{"formula": "tetragonal SnHfSr2O6", "sg": "I4/m, tetragonal", "xc": "SevenNet-l3i5 (machine-learned potential)", "ΔHf [eV/atom]": -2.82}
{"formula": "Sr7Mg", "sg": "P-6m2", "xc": "DFT (LDA)", "atomic volume [A^3/atom]": 42.8}
{"formula": "Zr6MnTe2", "sg": "P-62m", "xc": "PET-OMat-S (machine-learned potential)", "atomic volume [A^3/atom]": 21.4}
{"formula": "orthorhombic CoFeB (110) surface", "sg": "Fmmm, orthorhombic", "case": "film thickness 5.3 Å", "xc": "DFT-PBEsol", "surface formation energy [J m⁻²]": 3.05}
{"formula": "Al3P2As", "sg": "P3m1", "case": "(11-20) surface, 9.8 Å film", "xc": "PET-MAD-S 1.6 (machine-learned potential)", "surface formation energy [J m⁻²]": 0.93}
{"formula": "rhombohedral ordered Al0.5Ga0.5N", "sg": "R-3m, rhombohedral", "xc": "PBE0@PBE", "theoretical largest spacing between adjacent energy levels near the Fermi level [eV]": 4.148, "theoretical HOMO-LUMO gap [eV]": 4.148}
{"formula": "trigonal GeSiCSn (11-20) surface", "sg": "P3m1, trigonal", "case": "film thickness 3.7 Å", "xc": "DFT-PBEsol", "IP [eV]": 4.84}
{"formula": "tetragonal Co2CeSi2", "sg": "I4/mmm, tetragonal", "xc": "DFT-r2SCAN", "average DOS within approximately ±0.4 eV of the Fermi level [states/eV per atom]": 1.044}
{"formula": "YSbI6", "sg": "R3", "xc": "r²SCAN+D3(BJ)", "theoretical Eg^dir [eV]": 2.887}
{"formula": "rhombohedral GeBi2Te4", "sg": "R-3m, rhombohedral", "case": "2D sheet, 2L", "xc": "DFT-HSE06", "CBM depth below vacuum [eV]": 4.14}
{"formula": "orthorhombic ordered Ga0.125Al0.875", "sg": "Cmmm, orthorhombic", "xc": "DFT-PBEsol", "average DOS within approximately ±0.4 eV of the Fermi level [states/eV per atom]": 0.388}
{"formula": "monoclinic ordered Ge1.5Si1.5N4", "sg": "Cc, monoclinic", "case": "boron incorporated on the germanium sublattice (site 1 of 3), 1-in-6 replacement", "xc": "MACE-MPA-0 (machine-learned potential)", "substitution energy E_sub [eV]": -0.45}
{"formula": "alpha-quartz silicon dioxide (0001) surface", "case": "film thickness 7.4 Å", "xc": "HSE06@PBE", "theoretical electronic band gap [eV]": 5.41, "measured": "bulk SiO2 (α-quartz, P3121): band gap = 8.9 eV"}
{"formula": "wurtzite gallium(III) nitride", "sg": "P63mc, hexagonal", "case": "neutral fluorine in an interstitial position, supercell size: 36 atoms", "xc": "DFT-PBE", "displacement d_max of the most displaced host atom [Å]": 0.119}
{"formula": "cubic Cu2Mg", "sg": "Fd-3m, cubic", "case": "nickel incorporated on the copper sublattice, 1-in-16 replacement", "xc": "DFT-PBE", "lattice parameter along the a axis [Å]": 7.036, "average distance from the impurity site to the 6 nearest atoms [Å]": 2.479, "lattice volume change on a per-atom basis [%]": -0.495}
{"formula": "α-titanium", "sg": "P63/mmc, hexagonal", "xc": "DFT-r2SCAN", "average DOS within approximately ±0.2 eV of the Fermi level [states/eV per atom]": 0.901, "average Fermi velocity [10⁵ m/s]": 3.162}
{"formula": "Na2CuF4", "sg": "P21/c", "case": "neutral O interstitial, 28-atom cell", "xc": "DFT-PBEsol", "remark": "doubtful", "M_tot per cell [μB]": 4.082}
{"formula": "orthorhombic ordered Mg0.5Zn0.5O (100) surface", "sg": "Pmmn, orthorhombic", "case": "film thickness 4.6 Å", "xc": "MACE-MPA-0 (machine-learned potential)", "surface formation energy [J m⁻²]": 1.82}
{"formula": "tetragonal barium triselenide", "sg": "P-421m, tetragonal", "xc": "HSE06@PBE", "theoretical largest spacing between adjacent energy levels near the Fermi level [eV]": 1.821, "theoretical HOMO-LUMO gap [eV]": 1.821, "measured": "band gap = 1.6 eV (powder, optical absorption edge)"}
{"formula": "trigonal Al2In4As3Sb3", "sg": "P3m1, trigonal", "case": "neutral indium vacancy defect (site 3 of 4), supercell size: 36 atoms", "xc": "HSEsol", "theoretical HOMO-LUMO gap [eV]": 0.000}
{"formula": "monoclinic ordered Sn0.25Si0.5Ge0.25O2", "sg": "C2, monoclinic", "xc": "DFT-r2SCAN", "incompressibility [GPa]": 16}
{"formula": "K2InAl", "sg": "I-4m2", "xc": "r²SCAN+rVV10", "average DOS within approximately ±0.4 eV of the Fermi level [states/eV per atom]": 0.093}
{"formula": "Nb", "sg": "Im-3m", "case": "(111) surface, 4.7 Å film", "xc": "DFT (LDA)", "average nearest-neighbor distance ⟨dNN⟩ [Å]": 2.552, "separation of the film's two opposite outermost atomic planes [Å]": 3.281, "closest atom–atom distance [Å]": 2.494}
{"formula": "1T-tantalum(IV) selenide", "xc": "optB88-vdW", "ΔHf [eV/atom]": -0.83}